ordered SrTi0.5Hf0.5O3 in I4/m, no. 87 | PBE | V/N 13.1 Å3/atom
NdNi6Sn6 in Cmcm, no. 63 | PBE | V/N 17.3 Å3/atom
hcp gold in P63/mmc, no. 194 | LDA | V/N 16.7 Å3/atom; vs measured: volume 17.77 Å³/atom (diffraction)
rock-salt yttrium nitride in Fm-3m, no. 225 | SCAN | V/N 14.6 Å3/atom; vs measured: volume 14.65 Å³/atom (diffraction)
ordered Ge0.5SiSn0.5C in Cm, no. 8, (100) plane strained biaxially by +0.75% | PBEsol | V/N 15.3 Å3/atom
GaAlPBi in Ima2 | PET-OMat-S (machine-learned potential) | V/N 26.7 Å3/atom
ordered AlP0.25Sb0.5As0.25 in Pmm2, no. 25, at 8 gigapascals | PBE | V/N 23.4 Å3/atom
RhPt2 in P-3m1 | PBEsol | V/N 14.5 Å3/atom
diiodine pentoxide (I2O5) in P21/c, no. 14, (010) plane strained biaxially by -3% | r2SCAN | V/N 15.1 Å3/atom
BiAsSe4 in Cm, no. 8 | PBE | V/N 28.1 Å3/atom
inverse spinel magnesium gallate in Imma, no. 74 | PBEsol | V/N 10.2 Å3/atom
CuInGeS4 in I-4, +2.4% biaxial strain in the (001) plane | CHGNet 0.3.0 (machine-learned potential) | V/N 23.2 Å3/atom
Ge3As4 in P63/m | PET-MAD-S 1.6 (machine-learned potential) | V/N 27.1 Å3/atom
W2MoSi6 in C222, no. 21, (001) plane strained biaxially by -1% | PBE | V/N 13.4 Å3/atom
ordered Ga0.4Al0.6P0.6As0.4 in Cm, no. 8, (100) plane strained biaxially by -3% | SevenNet-0 (machine-learned potential) | V/N 21.1 Å3/atom
ordered Ge0.5Si0.5O2 in Pnc2, no. 30 | r2SCAN | V/N 8.4 Å3/atom